Computed values

rhombohedral Ga2GeTe4 (R-3m, No. 166) / TASK / density of states within about 0.2 eV of the Fermi level 0.266 states/eV per atom
hexagonal SiSrZn (P63/mmc, No. 194) / MS-PBEl / density of states within about 0.2 eV of the Fermi level 0.198 states/eV per atom
orthorhombic BaCaGe6Ir2 (Amm2, No. 38) / DFT-LDA / density of states within about 0.2 eV of the Fermi level 0.364 states/eV per atom
C54-titanium disilicide / LDA (VWN) / density of states within about 0.2 eV of the Fermi level 0.376 states/eV per atom
trigonal Mo3Nb4W2 (P-3m1, No. 164) / r2SCAN meta-GGA / density of states within about 0.2 eV of the Fermi level 0.509 states/eV per atom
rhombohedral C2VW (R-3m, No. 166), in the WTiC2 lattice / HISS+SOC / density of states within about 0.2 eV of the Fermi level 0.425 states/eV per atom / mean Fermi velocity 7.123 10⁵ m/s
TiNbSe4 (P2/m) / r²SCAN+D3(BJ) / density of states within about 0.2 eV of the Fermi level 0.460 states/eV per atom
orthorhombic AgPdSc (Cmcm, No. 63), +3% [010]/[100] shear strain / r2SCAN meta-GGA / density of states within about 0.2 eV of the Fermi level 0.462 states/eV per atom / energy relative to the unstrained cell 2.763 meV/atom / shear stress 1.703 GPa
SrYSi (P4/nmm) / HSE06 hybrid DFT / density of states within about 0.2 eV of the Fermi level 0.818 states/eV per atom
WC-type NbN (P-6m2), -2% biaxial strain in the (10-10) plane / r2SCAN meta-GGA / density of states within about 0.2 eV of the Fermi level 0.092 states/eV per atom / Drude plasma energy (mean over directions) 1.733 eV / resistivity times mean free path, ρλ (mean over directions) 63.24 10⁻¹⁶ Ω m² / energy relative to the unstrained cell 20.98 meV/atom / mean in-plane stress, positive in tension -16.03 GPa; vs lab value: NbN (Fm-3m): plasma energy 10.6 eV (film, ellipsometry)
orthorhombic MoPd2 (Immm, No. 71) / DFT (PBEsol) / density of states within about 0.2 eV of the Fermi level 0.676 states/eV per atom / mean Fermi velocity 4.617 10⁵ m/s
NbMo2Pt (P42/mmc) / r2SCAN meta-GGA / density of states within about 0.2 eV of the Fermi level 1.094 states/eV per atom
HfIr2Ga (I4/mmm), -2.4% biaxial strain in the (001) plane / vdW-DF-cx / density of states within about 0.2 eV of the Fermi level 0.302 states/eV per atom / mean Fermi velocity 7.718 10⁵ m/s / energy relative to the unstrained cell 18.20 meV/atom / mean in-plane stress, positive in tension -7.268 GPa
tetragonal MgPbSSe (P4/mmm, No. 123), in the MgCdSSe lattice / revTPSS / density of states within about 0.2 eV of the Fermi level 0.028 states/eV per atom
cubic Hf4N (Pm-3m, No. 221) / DFT (PBEsol) / density of states within about 0.2 eV of the Fermi level 0.850 states/eV per atom
orthorhombic CdO6PtSn2 (Cmmm, No. 65), P = 6 GPa / optB88-vdW / density of states within about 0.2 eV of the Fermi level 0.073 states/eV per atom
TiTa2VC3 (R3m) / DFT-LDA / density of states within about 0.2 eV of the Fermi level 0.627 states/eV per atom
HgSnSe (Cmme), +2% biaxial strain in the (001) plane, other dimensions held / r2SCAN meta-GGA / density of states within about 0.2 eV of the Fermi level 0.110 states/eV per atom
tetragonal CaGa4Mg2 (I4/mmm, No. 139) / BEEF-vdW / density of states within about 0.2 eV of the Fermi level 0.476 states/eV per atom
WMoRu2 (P4/mmm) / HSE06 hybrid DFT / density of states within about 0.2 eV of the Fermi level 0.755 states/eV per atom / mean Fermi velocity 7.487 10⁵ m/s
monoclinic C4MoTi4W (Pm, No. 6) / r2SCAN meta-GGA / density of states within about 0.2 eV of the Fermi level 0.273 states/eV per atom
Ti4P5 (I4/m) / AM05 / density of states within about 0.2 eV of the Fermi level 0.407 states/eV per atom
orthorhombic AuInPt (Imma, No. 74) / OFR2 / density of states within about 0.2 eV of the Fermi level 0.197 states/eV per atom
orthorhombic Ge2Si2TaW (Amm2, No. 38) / OFR2 / density of states within about 0.2 eV of the Fermi level 0.252 states/eV per atom
cubic MoSi (P213, No. 198) / DFT-LDA / density of states within about 0.2 eV of the Fermi level 0.682 states/eV per atom
hexagonal CdLaSn (P63/mmc, No. 194) / optB88-vdW / density of states within about 0.2 eV of the Fermi level 0.642 states/eV per atom
trigonal Ir2Pt (P-3m1, No. 164) / r2SCAN meta-GGA / density of states within about 0.2 eV of the Fermi level 1.137 states/eV per atom / mean Fermi velocity 4.980 10⁵ m/s / shear modulus (Hill average) 162.0 GPa / Young's modulus (Hill average) 418.8 GPa / elastic constant C11 575.4 GPa / elastic constant C12 239.3 GPa
monoclinic tungsten diarsenide (WAs2) (C2/m, No. 12), +1% biaxial strain parallel to (001), zero out-of-plane strain / SCAN / density of states within about 0.2 eV of the Fermi level 0.366 states/eV per atom
trigonal Ge2LaNi2Ti (P-3m1, No. 164) / HSEsol+SOC / density of states within about 0.2 eV of the Fermi level 0.406 states/eV per atom
trigonal CoFe2Ir6 (P-31m, No. 162), +4.5% biaxial strain parallel to (0001), zero out-of-plane strain / DFT (PBEsol) / density of states within about 0.2 eV of the Fermi level 1.073 states/eV per atom / spin polarisation near the Fermi level -10.67 % / largest spin moment on one atom 2.780 μB / energy relative to the unstrained cell 113.8 meV/atom / mean in-plane stress, positive in tension 27.09 GPa
cubic GaNbRu2 (Fm-3m, No. 225), in the VRu2Ga lattice / HSE06 hybrid DFT / density of states within about 0.2 eV of the Fermi level 0.022 states/eV per atom
trigonal CGe3Si4 (P3m1, No. 156) / HISS / density of states within about 0.2 eV of the Fermi level 0.042 states/eV per atom